Zr2P2TeS in P4mm, no spin by r2SCAN => bulk modulus B0 41 GPa
K3Sc3Zr2O10 in Cmcm by r2SCAN+rVV10 => bulk modulus B0 82 GPa
In2SbPo2 in P-3m1 by r2SCAN+rVV10 => bulk modulus B0 23 GPa
Cs2AgLaF6 in Fm-3m by r2SCAN => bulk modulus B0 41 GPa
CaOsSb in Pnma by r2SCAN => bulk modulus B0 109 GPa
PtSn4 in Ccce by r2SCAN => bulk modulus B0 71 GPa
GdZnAsO in P4/nmm by r2SCAN => bulk modulus B0 81 GPa
BaCdAsF in P4/nmm by r2SCAN => bulk modulus B0 49 GPa
Hg3ReO6 in P-1 by r2SCAN+rVV10 => bulk modulus B0 34 GPa
lutetium oxide in Pbcn by PBE => bulk modulus B0 157 GPa [measured: Lu2O3 (Ia-3): bulk modulus 144 GPa (powder, equation of state)]
zircon-type cerium(IV) silicate by PBE => bulk modulus B0 147 GPa [measured: bulk modulus 171 GPa (zircon, powder, 300 K, high-pressure synchrotron XRD)]
Mn3CoPd2As3 in Amm2 by r2SCAN => bulk modulus B0 102 GPa
Na3AlAs2 in Ibam by r2SCAN+rVV10 => bulk modulus B0 26 GPa
Lu3NiCu2Al3 in P-62m by r2SCAN => bulk modulus B0 99 GPa
UCo in I213 by r2SCAN => bulk modulus B0 211 GPa
ReCoOs2Ir4 in P4/nmm by r2SCAN => bulk modulus B0 352 GPa
barium metatantalate in C2/m by r2SCAN => bulk modulus B0 94 GPa
ScMgNi2Al4 in Amm2 by r2SCAN => bulk modulus B0 104 GPa
NaSi2N3 in Cmc21 by r2SCAN => bulk modulus B0 200 GPa
Y2NiPbP in P63/mmc by r2SCAN => bulk modulus B0 87 GPa
ZrPSe in Immm by r2SCAN => bulk modulus B0 82 GPa
cotunnite-type barium chloride by r2SCAN => bulk modulus B0 33 GPa [measured: bulk modulus 47.2 GPa]
KHg2InO4 in P-1 by r2SCAN => bulk modulus B0 44 GPa
lithium disilicate in P-4 by r2SCAN => bulk modulus B0 56 GPa